Computed values

PBE predicts that cubic Al3GaN4 [Pm-3m] (+1.5% biaxial strain in the (001) plane) has a mean atomic volume of 8.9 Å³ per atom.
PBEsol gives WO3 [Pm-3m] (+3% biaxial strain in the (001) plane) a mean atomic volume of 14.6 Å³ per atom. In the lab, unstrained WO3 (P21/c) shows a volume of 13.22 Å³/atom (diffraction).
PBEsol predicts that rhombohedral FeMnSSe [R3m] (-2.4% biaxial strain in the (10-10) plane) has a mean atomic volume of 14.0 Å³ per atom.
PET-OMat-S (machine-learned potential) predicts that orthorhombic Ga2AlPAs2 [Imm2] has a mean atomic volume of 22.7 Å³ per atom.
PET-OMat-S (machine-learned potential) predicts that Ti3HfCN3 [Amm2] (+0.75% biaxial strain in the (100) plane) has a mean atomic volume of 10.5 Å³ per atom.
PBEsol predicts that SnS2 [P6222] has a mean atomic volume of 35.4 Å³ per atom.
PBEsol predicts that ZrO2 [P42/nmc] (-0.75% biaxial strain in the (110) plane) has a mean atomic volume of 11.0 Å³ per atom. In the lab, unstrained ZrO2 (P42/nmc) shows a volume of 11.16 Å³/atom (diffraction).
PBE gives orthorhombic GaAlAs2 [Pmn2_1] a mean atomic volume of 23.7 Å³ per atom.
PBEsol gives rhombohedral ZnZrH6 [R-3m] a mean atomic volume of 6.6 Å³ per atom.
SevenNet-l3i5 (machine-learned potential) gives spinel Co2SiO4 (+3% biaxial strain in the (001) plane) a mean atomic volume of 10.1 Å³ per atom. Experiment gives unstrained Co2SiO4 (Pnma) a volume of 10.56 Å³/atom (diffraction).
PBEsol predicts that trigonal MoSi4C5 [P3m1] (+3% uniaxial strain along [0001]) has a mean atomic volume of 11.0 Å³ per atom.
PET-MAD-S 1.6 (machine-learned potential) gives HfWNbN3 [Imm2] a mean atomic volume of 10.9 Å³ per atom.
rigid-ion Morse (force field) predicts that monoclinic SnGeSi2O8 [C2] has a mean atomic volume of 19.5 Å³ per atom.
MACE-MPA-0 (machine-learned potential) predicts that tetragonal TiWCo2 [P4/mmm] has a mean atomic volume of 13.0 Å³ per atom.
PBE predicts that monoclinic PdNi3Sn2Si2 [Pm] has a mean atomic volume of 15.9 Å³ per atom.
rev-vdW-DF2 gives Li2HCl [R-3m] (+2% uniaxial strain along [1-100]) a mean atomic volume of 13.3 Å³ per atom.